Calculated properties

## K2TlCl3 (space group Immm, #71)
LDA results
remark: doubtful: it includes the strain energy of another functional's geometry
formation energy per atom: -1.72 eV per atom

## ordered Ga0.2Al0.8P0.4As0.6 (space group I-4m2, #119), +0.75% uniaxial strain along [110]
r2SCAN results
remark: without LO-TO splitting
highest phonon wavenumber at q = 0 (without LO–TO splitting): 438 cm⁻¹

## Fr2KLuI6 (space group Fm-3m, #225)
SCAN+rVV10 results
average volume per atom: 48.1 Å³/atom

## MgZrIrAl (space group F-43m, #216)
vdW-DF results
average volume per atom: 17.3 Å³/atom

## Sc2RuFe (space group P4/mmm, #123)
WC results
magnetization M: 0.30 Bohr magnetons per atom

## BiTeF (space group P63mc, #186), -2% biaxial strain in the (0001) plane
r2SCAN results
static dielectric constant ε0: 31.2

## Mo3Se4Te2 (space group P-3m1, #164)
rVV10 results
remark: without LO-TO splitting
highest phonon wavenumber at q = 0 (without LO–TO splitting): 277 cm⁻¹

## HfTi4S4Se6 (space group P3m1), -3.6% uniaxial strain along [1-100], other dimensions held
r2SCAN+D3(BJ) results
DOS near EF (about ±0.4 eV): 0.272 states/eV per atom
strain-induced change in total energy: 12.02 meV per atom
σ (uniaxial, tension positive): -5.066 GPa

## Zr2P2O (space group C2/m, #12), -3% biaxial strain in the (100) plane
r2SCAN results
lowest zone-center optical phonon frequency (negative if imaginary): 109.3 cm⁻¹

## Hg2MnZnS2Se2 (space group Cm, #8)
HSE06 results
remark: not the ground state
average distance between Zn and its 4 nearest neighbours: 2.445 angstrom
average distance between Mn and its 4 nearest neighbours: 2.498 angstrom

## AlInO2Cl2 (space group Pmm2)
LDA results
CBM effective mass: 0.39 m₀

## Sn3Ge2Si7 (space group Cm, #8)
PET-OMat-S (machine-learned potential) results
average volume per atom: 24.3 Å³/atom

## Sc3NiCu2 (space group Cmmm, #65), +3% biaxial strain in the (001) plane
r2SCAN results
DOS near EF (about ±0.2 eV): 0.664 states/eV per atom
average in-plane normal stress (+ tensile, − compressive): 4.376 GPa

## TiCoCuSn (space group F-43m)
optB88-vdW results
average volume per atom: 14.6 Å³/atom

## Cd2GeSiP4 (space group I-4)
PBEsol results
formation energy per atom: -0.16 eV per atom

## delafossite ScCuO2 (space group R-3m), -2.4% uniaxial strain along [1-100], other dimensions held
r2SCAN+D3(BJ)-ATM results
static dielectric constant ε0: 11.9

## K2CdSnS4 (space group I-42m, #121), +1.5% biaxial strain in the (110) plane, other dimensions held
LDA results
strain-induced change in total energy: 2.719 meV per atom
average in-plane normal stress (+ tensile, − compressive): 1.191 GPa

## InSb2O4Br (space group P4/mmm, #123)
PBEsol results
average volume per atom: 15.5 Å³/atom

## Pt3Ru3GeSi2 (space group P-62m, #189)
PBEsol results
DOS near EF (about ±0.2 eV): 0.802 states/eV per atom

## NaSnAs (space group P63mc)
TM results
remark: doubtful: it includes the strain energy of another functional's geometry
formation energy per atom: -0.37 eV per atom

## HfSn2 (space group I4/mcm, #140)
PBEsol results
DOS near EF (about ±0.4 eV): 0.630 states/eV per atom

## BaTaNbO6 (space group Cm, #8), -0.75% uniaxial strain along [001]
HSE06+BSE results
lowest direct exciton binding energy: 1.120 eV
E_opt (first bright exciton): 4.407 eV
589 nm refractive index with excitonic contributions included: 2.076

## Ba4PTe2I (space group I4/mmm, #139)
TPSS results
CBM effective mass: 0.36 m₀

## τ-MnAl (space group P4/mmm), -2.4% biaxial strain in the (110) plane
PBEsol results
remark: without LO-TO splitting
highest phonon wavenumber at q = 0 (without LO–TO splitting): 365 cm⁻¹

## W2RuNi (space group Pmm2, #25), -1% uniaxial strain along [001]
HSE06 results
remark: without LO-TO splitting
highest phonon wavenumber at q = 0 (without LO–TO splitting): 245 cm⁻¹

## Al2Ga2SbAs3 (space group Pmm2), +0.75% biaxial strain in the (001) plane
HSE06 results
computed Eg: 1.21 eV

## ordered Cd0.25Hg0.75O (space group Pm-3m, #221)
r2SCAN results
DOS near EF (about ±0.4 eV): 0.266 states/eV per atom
max. Γ phonon freq. (computed cell): 337.1 cm⁻¹

## KCu2VO4 (space group I-42m, #121)
AM05 results
lowest zone-center optical phonon frequency (negative if imaginary): 43.32 cm⁻¹

## ordered Mg0.2Zn0.8Se0.2Te0.8 (space group R3m, #160), at 2 GPa
PBEsol results
computed Eg: 0.81 eV

## HfW2Si6 (space group C222, #21)
HSE06 results
formation energy per atom: -0.35 eV per atom

## BaSrBiTaO6 (space group R3, #146)
PBEsol results
Hill-averaged shear modulus GH: 48.38 GPa
VRH Young's modulus: 128.2 GPa
max. Γ phonon freq. (computed cell): 753.6 cm⁻¹
mixing enthalpy with respect to R-3 Ba2BiTaO6 and R-3 Sr2BiTaO6: 3.189 meV per atom
νH: 0.325
polycrystalline longitudinal sound velocity: 4.898 km/s

## Ba2Cu2Cd2S5 (space group C2/m), +2% uniaxial strain along [001], other dimensions held
r2SCAN+rVV10 results
computed smallest direct gap: 1.499 eV
expt.: unstrained Ba2Cu2Cd2S5 (C2/m): band gap = 2.21 eV (UV-vis diffuse reflectance)